DFT results

At the r²SCAN+rVV10 level, LuOAt [P4/nmm] shows a volume of 24 Å³ per atom. According to DFT (r2SCAN), Sc4IrCu3 [P4/mmm] has a volume of 17 Å³ per atom. At the DFT (r2SCAN) level, SrYMg2 [P4/mmm] shows a volume of 32 Å³ per atom. At the r²SCAN+rVV10 level, C16H12CdN2O8 [P2/c] shows a volume of 10 Å³ per atom. At the DFT (r2SCAN) level, Pr2Co5B2 [Cmcm] shows a volume of 13 Å³ per atom. At the r²SCAN+rVV10 level, C10H14BrN3O2 [Cc] shows a volume of 10 Å³ per atom. At the r²SCAN+rVV10 level, C10H10BrClN2OS [P-1] shows a volume of 11 Å³ per atom. According to DFT (r2SCAN), Ti2NiRhSb2 [R3m] has a volume of 18 Å³ per atom. According to r²SCAN+rVV10, C24H18BrCo2KO8 [P-1] has a volume of 10 Å³ per atom. According to DFT (r2SCAN), BaNi2Si2 [I4/mmm] has a volume of 19 Å³ per atom. Measurements on BaNi2Si2 (Cmcm) find a volume of 19.70 Å³/atom (diffraction). According to DFT (r2SCAN), Li6Po2Se [I4/mmm] has a volume of 23 Å³ per atom. According to DFT (r2SCAN), Cs2Li3AlO4 [Ibam] has a volume of 15 Å³ per atom. At the r²SCAN+rVV10 level, Ba3Te2Se [P-3m1] shows a volume of 41 Å³ per atom. At the r²SCAN+rVV10 level, NaI·H2O [Pmma] shows a volume of 18 Å³ per atom. At the DFT (r2SCAN) level, Sc2Ge [P4/nmm] shows a volume of 21 Å³ per atom. At the DFT (r2SCAN) level, K4ZnF6 [R-3c] shows a volume of 16 Å³ per atom. According to DFT (r2SCAN), Ag5Al4 [P-1] has a volume of 16 Å³ per atom. According to DFT (r2SCAN), CsHgPd2F8 [P-1] has a volume of 18 Å³ per atom. According to DFT (r2SCAN), FeSi4P4 [P1] has a volume of 16 Å³ per atom. At the r²SCAN+rVV10 level, Rb2YInI6 [R3] shows a volume of 46 Å³ per atom. According to DFT (r2SCAN), Fe2RuGe [F-43m] has a volume of 13 Å³ per atom. At the DFT (r2SCAN) level, La7PdPt4 [Cm] shows a volume of 30 Å³ per atom. At the r²SCAN+rVV10 level, Rb2MnNp2Te6 [C2/m] shows a volume of 38 Å³ per atom. At the r²SCAN+rVV10 level, GdHIBr [P63mc] shows a volume of 25 Å³ per atom. According to DFT (r2SCAN), YSc2Al [Immm] has a volume of 24 Å³ per atom. According to r²SCAN+rVV10, K2Ag2SnSe4 [P2/c] has a volume of 27 Å³ per atom. Experiment gives K2Ag2SnSe4 (P2/c) a volume of 27.74 Å³/atom (diffraction). According to DFT (r2SCAN), SrBe2As2 [P-3m1] has a volume of 19 Å³ per atom. At the r²SCAN+rVV10 level, C8H12N2S2Zn2 [Cmc2_1] shows a volume of 9 Å³ per atom. When it is measured, the volume is 9.79 Å³/atom (293 K, diffraction). At the r²SCAN+rVV10 level, Rb6SeI2Cl2 [C2/m] shows a volume of 46 Å³ per atom. According to r²SCAN+rVV10, Sc5Bi4Te [I4/m] has a volume of 26 Å³ per atom. According to r²SCAN+rVV10, PbGdAgTe3 [P2_1/m] has a volume of 31 Å³ per atom. At the r²SCAN+rVV10 level, C10H20I2N2O2Si2 [P2_1/c] shows a volume of 11 Å³ per atom.